r2SCAN+U run on CaGaMnO₅Sr in No. 5 finished: volume per atom = 12.8 Å³ per atom
r2SCAN run on C₄CaO₄ in No. 141 finished: volume per atom = 13.5 Å³ per atom
r2SCAN run on FePZr in No. 62 finished: volume per atom = 14.6 Å³ per atom
r2SCAN run on Ba₃O₅TeYb₂ in No. 123 finished: volume per atom = 20.5 Å³ per atom; vs lab value: volume 20.34 Å³/atom (180 K, diffraction)
r2SCAN run on GaLi₃N₂ in No. 206 finished: volume per atom = 9.1 Å³ per atom; vs lab value: volume 9.20 Å³/atom (diffraction)
r2SCAN+rVV10 run on HfP2Se6 in R3 finished: volume per atom = 26.8 Å³ per atom
r2SCAN+rVV10 run on BaSr₂Te₃ in No. 164 finished: volume per atom = 39.0 Å³ per atom
r2SCAN run on AgScCr2O8·2H2O in P-1 finished: volume per atom = 11.1 Å³ per atom; vs lab value: volume 11.36 Å³/atom (diffraction)
r2SCAN run on O₆ScTeY in No. 163 finished: volume per atom = 12.9 Å³ per atom
r2SCAN run on Na₂O₄SiZn in No. 7 finished: volume per atom = 12.5 Å³ per atom; vs lab value: volume 12.51 Å³/atom (diffraction)
r2SCAN run on Ag₂S₃Si in No. 9 finished: volume per atom = 21.2 Å³ per atom
r2SCAN+rVV10 run on Bi₂Cl₈Hg₃S₂ in No. 12 finished: volume per atom = 26.5 Å³ per atom; vs lab value: volume 26.40 Å³/atom (293 K, diffraction)
r2SCAN run on GaLa₃O₆ in No. 36 finished: volume per atom = 15.8 Å³ per atom
r2SCAN run on CuPt₇ in No. 225 finished: volume per atom = 14.9 Å³ per atom; vs lab value: volume 14.77 Å³/atom (diffraction)
r2SCAN+rVV10 run on SrCaMgSbAs in Cmc21 finished: volume per atom = 29.2 Å³ per atom
r2SCAN+U run on MgCr2O4 in Cmcm finished: volume per atom = 9.4 Å³ per atom; vs lab value: MgCr2O4 (Fd-3m): volume 10.32 Å³/atom (293 K, diffraction)